DFT results

Al2YLa [Fm-3m, #225], neutral boron interstitial, relative to the pure elements, supercell of 32 atoms
functional: HSE
remark: doubtful: it includes the strain energy of another functional's geometry
E_form: 1.0 eV

CdSrCs2As2 [P-4m2, #115], neutral argon interstitial, relative to the pure elements, supercell of 48 atoms
functional: MS1
remark: doubtful: it includes the strain energy of another functional's geometry
E_form: 1.2 eV

IrRuBaGe2(100) surface [I-4m2, #119], d_slab = 8.5 Å
functional: HISS
calculated band gap E_g: 0.2 eV

Ti4C2SnPb [P2/m, #10]
functional: HSE
bulk elastic modulus: 137 GPa

LaBiO2Te [I4mm], (100) surface, 4.0 Å film
functional: HSE03
VBM depth below vacuum: 4.7 eV

YbZn11 [I41/amd], Au substituting for Zn (site 1 of 3), 1 in 22
functional: MS1
remark: doubtful
mean density of states in a window of roughly ±0.4 eV centred on E_F: 0.193 states/eV per atom

marcasite-type NiSe2 [Pnnm, #58]
functional: PET-OMat-S (machine-learned potential)
volume per atom: 18 Å³ per atom
experiment: NiSe2 (Pa-3): volume 17.65 Å³/atom (diffraction)

ZnHgCdSe3 [P3m1, #156], neutral selenium on the mercury site (site 1 of 2), 36-site supercell
functional: r2SCANh
calculated largest E_g near the Fermi energy: 1.315 eV
calculated HOMO-LUMO energy gap ΔE_HL: 1.315 eV

Sn4Au5Cu(110) surface [I4, #79], d_slab = 5.9 Å
functional: BLYP
work function φ: 3.8 eV

PdPtTe3Se [P3m1, #156], ultrathin sheet, layer count 1
functional: MACE-MPA-0 (machine-learned potential)
remark: doubtful: it includes the strain energy of another functional's geometry
formation enthalpy: -0.3 eV/atom

GaZn4Au [P4/mmm, #123]
functional: r2SCAN+D3(BJ)
mean density of states in a window of roughly ±0.4 eV centred on E_F: 0.210 states/eV per atom

AlGa4PSb4(100) surface [Imm2, #44], d_slab = 8.5 Å
functional: optPBE-vdW
VBM depth below vacuum: 4.7 eV

Zn4MgS4Se [Imm2, #44]
functional: HSE
calculated minimum vertical band gap: 3.083 eV

AgNO3 [P2_12_12, #18], sodium substitutional on silver, 1-in-8 replacement
functional: r2SCAN+SOC
calculated largest E_g near the Fermi energy: 2.549 eV
calculated HOMO-LUMO energy gap ΔE_HL: 2.549 eV

AlScN2(110) surface [P4/nmm, #129], d_slab = 10.8 Å
functional: PET-MAD-S 1.6 (machine-learned potential)
surface energy: 1.1 J/m^2

Ba2GeTe2F2 [P-4m2, #115], sulfur substitutional on tellurium, 1-in-8 replacement
functional: r2SCANh
calculated largest E_g near the Fermi energy: 1.022 eV
calculated HOMO-LUMO energy gap ΔE_HL: 1.022 eV